Computed values

MgIn2S4 (magnesium indium sulfide) in Fd-3m | PET-MAD-S 1.6 (machine-learned potential) | atomic volume 22.5 Å3/atom; vs experimental value: volume = 21.80 Å³/atom (diffraction)
NbP (niobium phosphide) in I41md, +1.5% biaxial strain in the (100) plane | PET-MAD-S 1.6 (machine-learned potential) | atomic volume 16.3 Å3/atom
Ga2AsCl in Pmn21 | rev-vdW-DF2 | atomic volume 22.1 Å3/atom
TiCu3O4 in P2/m, at 1.5 GPa | WC | atomic volume 11.1 Å3/atom
Pb4SnSe5 in R-3m, +1% biaxial strain in the (0001) plane | PBEsol | atomic volume 28.2 Å3/atom
ZrTeO4 in Cmmm | PBE | atomic volume 13.7 Å3/atom
HfZr2N3 in P-3m1, -1% biaxial strain in the (0001) plane | SevenNet-0 (machine-learned potential) | atomic volume 12.0 Å3/atom
InAlSe3 in R-3 | WC | atomic volume 23.4 Å3/atom
In3NAs2 in I-4m2 | r2SCAN | atomic volume 23.5 Å3/atom
Mn6RuPtN2 in P4/mmm, +1.5% biaxial strain in the (001) plane | MACE-MPA-0 (machine-learned potential) | atomic volume 11.4 Å3/atom
LiZn in R-3m | PBEsol | atomic volume 14.3 Å3/atom; vs experimental value: LiZn (Fd-3m): volume = 15.14 Å³/atom (diffraction)
Hf4ZrC5 in R-3m, -2% biaxial strain in the (0001) plane | PET-OMat-S (machine-learned potential) | atomic volume 12.3 Å3/atom
Cd2MnSiO6 in Fm-3m | PBEsol (remark: not the ground state) | atomic volume 9.7 Å3/atom
HfOs2 Laves phase | PBEsol | atomic volume 16.3 Å3/atom
RuNbN2 in P4/mmm | PBE | atomic volume 10.4 Å3/atom
Co2MoVP4 in P-6m2, -1.5% uniaxial strain along [0001] | LDA | atomic volume 12.3 Å3/atom